Calculated properties

WC run on AuPb2 (space group I4/mcm) finished: calculated bandgap energy = 0.0 eV [lab value: band gap 0 eV (a metal, no gap)]
B3LYP run on tetragonal lead titanate finished: calculated bandgap energy = 3.2 eV
DFT-r2SCAN run on KAlGeO4 (space group P31c), lattice parameters set to KAlSiO4 values finished: calculated bandgap energy = 4.6 eV
rSCAN run on fluorite-type AuIn2, +1% biaxial strain in (001), no Poisson relaxation finished: calculated bandgap energy = 0.0 eV [lab value: unstrained AuIn2 (Fm-3m): band gap 0 eV (a metal, no gap)]
DFT-r2SCAN run on CrVO4-type iron vanadate, sheared by +0.75% between the [001] and [010] axes (remark: not the ground state) finished: calculated bandgap energy = 0.8 eV [lab value: unstrained FeVO4 (phase I, P-1): band gap 2.1 eV]
DFT-PBE run on sodium metaphosphate (NaPO3) (space group R-3c) finished: calculated bandgap energy = 3.4 eV
DFT-PBEsol run on Ge2Bi2Te5 (space group Cm), (100)-plane biaxial strain: +1% (remark: doubtful: the gap is so narrow that the bands may be crossed or inverted) finished: calculated bandgap energy = 0.1 eV
DFT (LDA) run on ordered MoS1.5Te0.5 (space group P-6m2) finished: calculated bandgap energy = 0.0 eV
HSE06@PBE run on Cd2HgZn3Se6 (space group P3m1) finished: calculated bandgap energy = 1.1 eV
HSE06@PBE run on Zn2SO (space group Cm), +1.5% shear strain between [001] and [100] finished: calculated bandgap energy = 2.7 eV [lab value: ZnO0.5S0.5 (alloy): band gap 2.6 eV (films by pulsed laser deposition and ALD)]
DFT-PBE run on NaBiF2Br2 (space group P4mm), (001)-plane biaxial strain: +1% finished: calculated bandgap energy = 1.6 eV
DFT-PBEsol run on Sn3In2O6 (space group I4/mmm), lattice parameters set to Pb3In2O6 values (remark: doubtful: the gap is so narrow that the bands may be crossed or inverted) finished: calculated bandgap energy = 0.1 eV
GW (G0W0@PBEsol) run on ZrRuN2 (space group R-3m), ε_[11-20] = -1.5%, uniaxial finished: calculated bandgap energy = 0.8 eV
DFT-PBEsol run on KAuS5 (space group Ibam), sheared by +1.2% between the [010] and [001] axes finished: calculated bandgap energy = 1.7 eV
DFT-PBE run on gold(III) oxide (Au2O3) (space group Fdd2) finished: calculated bandgap energy = 0.8 eV
PBE0@PBE run on Sr2CdTeO6 (space group C2/m) finished: calculated bandgap energy = 4.0 eV [lab value: Sr2CdTeO6 (P21/c): band gap 3.8 eV (powder, diffuse reflectance)]